{"compound": "tetragonal YTeBr", "space_group": "No. 129", "method": "PBEsol", "lowest zone-centre optic mode frequency (negative when imaginary) [cm^-1]": 74.39}
{"compound": "orthorhombic SnO2", "space_group": "No. 61", "system": "(001) biaxial strain, ε = +0.5%", "observed": "unstrained SnO2 (rutile, P42/mnm): band gap = 3.8 eV (powder, UV-vis-NIR diffuse reflectance)", "method": "CAM-B3LYP", "remark": "doubtful: this method may have relaxed the cell to another structure than the given one", "calculated direct gap Eg,dir [eV]": 5.426}
{"compound": "orthorhombic Zr2Zn3Si", "space_group": "No. 25", "method": "r2SCAN", "calculated electronic band gap [eV]": 0.00}
{"compound": "tetragonal Ra2MgF6", "space_group": "No. 139", "system": "lattice parameters set to Ba2MgF6 values", "method": "HSE06", "calculated electronic band gap [eV]": 8.82}
{"compound": "cubic BaSrAuSb", "space_group": "No. 216", "method": "PET-MAD-S 1.6 (machine-learned potential)", "longitudinal wave speed cL in a polycrystal [km/s]": 2.943, "polycrystalline transverse sound velocity [km/s]": 1.593, "elastic Debye temperature θD [K]": 165.3}
{"compound": "cubic ZnAg3", "space_group": "No. 221", "method": "r2SCAN", "average volume per atom [Å³/atom]": 16.5}
{"compound": "monoclinic GeSiCSn", "space_group": "No. 9", "system": "at p = 5 GPa", "method": "r2SCAN", "average volume per atom [Å³/atom]": 17.1}
{"compound": "wolframite InTaO4", "system": "+0.5% strain applied along the [010] axis", "observed": "unstrained InTaO4 (P2/c): highest zone-centre phonon = 829 cm⁻¹ (powder, Raman scattering)", "method": "PBEsol", "remark": "without LO-TO splitting", "highest phonon wavenumber at q = 0 (without LO–TO splitting) [cm^-1]": 800}
{"compound": "triclinic InFeCl6", "space_group": "No. 2", "method": "HSE06", "calculated electronic band gap [eV]": 2.60}
{"compound": "tetragonal YbPt2Si2", "space_group": "No. 139", "method": "N12", "lowest zone-centre optic mode frequency (negative when imaginary) [cm^-1]": 66.81}
{"compound": "tetragonal Nb2Mo5W", "space_group": "No. 139", "method": "HSE06", "heat of formation [eV/atom]": -0.11}
{"compound": "hexagonal SiSn", "space_group": "No. 186", "system": "at p = 1 GPa", "method": "PET-MAD-S 1.6+D3(BJ) (machine-learned potential)", "average volume per atom [Å³/atom]": 26.6}
{"compound": "tetragonal NbRhCu", "space_group": "No. 107", "method": "HSE06", "remark": "doubtful: it includes the strain energy of another functional's geometry", "heat of formation [eV/atom]": -0.31}
{"compound": "tetragonal BaAl2Sn2", "space_group": "No. 139", "method": "HSE06", "remark": "doubtful: it relaxed to a cell whose proportions differ from the given one's by over 8%", "calculated electronic band gap [eV]": 0.00}
{"compound": "tetragonal AgAl3P2Te2", "space_group": "No. 115", "method": "HSE06", "calculated direct gap Eg,dir [eV]": 1.529}
{"compound": "cubic Ir2CuAl", "space_group": "No. 225", "method": "PET-OMat-S (machine-learned potential)", "remark": "without LO-TO splitting", "highest phonon wavenumber at q = 0 (without LO–TO splitting) [cm^-1]": 309}
{"compound": "B6P2AsSb3", "space_group": "P3m1", "system": "-0.8% biaxial strain in the (10-10) plane", "method": "r2SCAN", "remark": "without LO-TO splitting", "highest phonon wavenumber at q = 0 (without LO–TO splitting) [cm^-1]": 767}
{"compound": "trigonal CaAg2Se2", "space_group": "No. 164", "method": "vdW-DF2", "hole effective mass (harmonic mean over directions) [m0]": 0.205, "arithmetic mean of the Voigt and Reuss shear moduli [GPa]": 17.78, "Young's modulus E in the Hill approximation [GPa]": 47.02, "elastic constant C11 [GPa]": 67.78, "elastic constant C12 [GPa]": 33.20}
{"compound": "Bi2O2Te", "space_group": "I4/mmm", "system": "-1.6% biaxial strain in the (110) plane", "method": "PBEsol", "DOS within ~0.2 eV of EF [states/eV per atom]": 0.051, "elastic strain energy [meV per atom]": 5.113, "average in-plane normal stress (+ tensile, − compressive) [GPa]": -2.676}
{"compound": "rhombohedral MgBi2HfO6", "space_group": "No. 146", "system": "sheared by +3% between the [11-20] and [0001] axes", "method": "SevenNet-0 (machine-learned potential)", "remark": "without LO-TO splitting", "highest phonon wavenumber at q = 0 (without LO–TO splitting) [cm^-1]": 659}
{"compound": "tetragonal MgTe", "space_group": "No. 136", "observed": "MgTe (P63mc): volume = 33.00 Å³/atom (diffraction)", "method": "r2SCAN", "average volume per atom [Å³/atom]": 35.1}
{"compound": "Pt2Cu", "space_group": "C2/c", "system": "on the lattice of Al2Cu", "method": "r2SCAN", "ρ(300 K) [μΩ cm]": 25.9}
{"compound": "tetragonal BeZnS2", "space_group": "No. 115", "method": "PBEsol", "hole effective mass (harmonic mean over directions) [m0]": 0.433, "arithmetic mean of the Voigt and Reuss shear moduli [GPa]": 46.60, "Young's modulus E in the Hill approximation [GPa]": 118.8, "elastic constant C11 [GPa]": 157.2, "elastic constant C12 [GPa]": 36.06}
{"compound": "tetragonal Ga4Sn2TeS", "space_group": "No. 82", "method": "PBEsol", "heat of formation [eV/atom]": -0.16}
{"compound": "orthorhombic ZrMn2Co2Cu", "space_group": "No. 44", "method": "PBEsol", "remark": "not the ground state", "average volume per atom [Å³/atom]": 12.4}
{"compound": "HfGe3O8", "space_group": "P2/m", "method": "GAM", "heat of formation [eV/atom]": -1.81}
{"compound": "trigonal Si7Ge9", "space_group": "No. 156", "method": "r2SCAN", "ρ_calc [g/cm^3]": 4.104, "mean nearest-neighbour (NN) spacing [Å]": 2.398, "a [Å]": 3.918, "c-axis length [Å]": 25.88, "Si-site bond length averaged over the 4 nearest neighbours [Å]": 2.397}
{"compound": "CaGeO3 perovskite", "space_group": "Pnma", "system": "+0.5% uniaxial strain along [001]", "method": "PBEsol", "remark": "without LO-TO splitting", "highest phonon wavenumber at q = 0 (without LO–TO splitting) [cm^-1]": 749}
{"compound": "orthorhombic VNO2F6", "space_group": "No. 65", "method": "HSE06+D3(BJ)", "remark": "without LO-TO splitting", "highest phonon wavenumber at q = 0 (without LO–TO splitting) [cm^-1]": 2525}
{"compound": "orthorhombic CrIrSe", "space_group": "No. 63", "method": "rVV10", "DOS within ~0.2 eV of EF [states/eV per atom]": 0.483, "arithmetic mean of the Voigt and Reuss shear moduli [GPa]": 47.64, "Young's modulus E in the Hill approximation [GPa]": 115.0, "ν (Hill average)": 0.207}
{"compound": "trigonal Y3PdAg2", "space_group": "No. 164", "method": "r2SCAN", "ρ(300 K) [μΩ cm]": 21.1}
{"compound": "tetragonal Hf2ZrCN2", "space_group": "No. 139", "method": "PBEsol", "lowest zone-centre optic mode frequency (negative when imaginary) [cm^-1]": 128.3, "e-ph resistivity at 300 K (I ∥ ab) [μΩ cm]": 10.26, "phonon-limited resistivity along the c axis at 300 K [μΩ cm]": 19.23, "electron-phonon interaction constant lambda": 0.440, "electronic mean free path at T = 300 K [nm]": 9.414}